{"formula": "HfFeAl5", "sg": "P4/mmm", "case": "at 2.5 GPa", "xc": "PET-OMAD-S (machine-learned potential)", "volume per atom [A^3/atom]": 15.4}
{"formula": "K2NaYCl6", "sg": "R-3", "xc": "HSE", "volume per atom [A^3/atom]": 29.7}
{"formula": "Sn2Si7C", "sg": "R3m", "xc": "GGA-PBEsol", "volume per atom [A^3/atom]": 20.4}
{"formula": "Y3ScGa2Se6", "sg": "Cm", "case": "+1.6% biaxial strain in the (100) plane", "xc": "HSE", "volume per atom [A^3/atom]": 24.8}
{"formula": "Hf2Zr5C3N4", "sg": "R3m", "xc": "PET-OMat-S (machine-learned potential)", "volume per atom [A^3/atom]": 12.4}
{"formula": "Zr3TiO8", "sg": "P-43m", "case": "-1.2% biaxial strain in the (001) plane", "xc": "MACE-MPA-0 (machine-learned potential)", "volume per atom [A^3/atom]": 11.2}
{"formula": "Mo3WS8", "sg": "Imm2", "xc": "rVV10", "volume per atom [A^3/atom]": 18.6}
{"formula": "MgTiN2", "sg": "I41/amd", "xc": "HSE", "volume per atom [A^3/atom]": 9.6}
{"formula": "Ru4Co5", "sg": "I4/mmm", "xc": "HSE", "volume per atom [A^3/atom]": 12.6}
{"formula": "Sn2LaPt", "sg": "Cmcm", "xc": "PET-MAD-S 1.6 (machine-learned potential)", "volume per atom [A^3/atom]": 24.4}
{"formula": "B-Ta2O5", "sg": "C2/c", "xc": "r²SCAN", "volume per atom [A^3/atom]": 12.0, "measured": "Ta2O5 (Pmmm): volume 12.73 Å³/atom (diffraction)"}
{"formula": "Cd3Zn5Se4Te4", "sg": "R3m", "case": "-0.75% uniaxial strain along [0001]", "xc": "PET-OMAD-S (machine-learned potential)", "volume per atom [A^3/atom]": 27.2}
{"formula": "KBaAs", "sg": "P-62m", "xc": "GGA-PBEsol", "volume per atom [A^3/atom]": 33.8}
{"formula": "ScIrRh2", "sg": "P4/mmm", "xc": "r²SCAN", "volume per atom [A^3/atom]": 14.9}
{"formula": "Sn2ZrS4Te2", "sg": "P-3m1", "case": "at 2 GPa", "xc": "rev-vdW-DF2", "volume per atom [A^3/atom]": 24.3}
{"formula": "Zn2SnSiP4", "sg": "I-4", "xc": "SCAN+rVV10", "volume per atom [A^3/atom]": 20.4}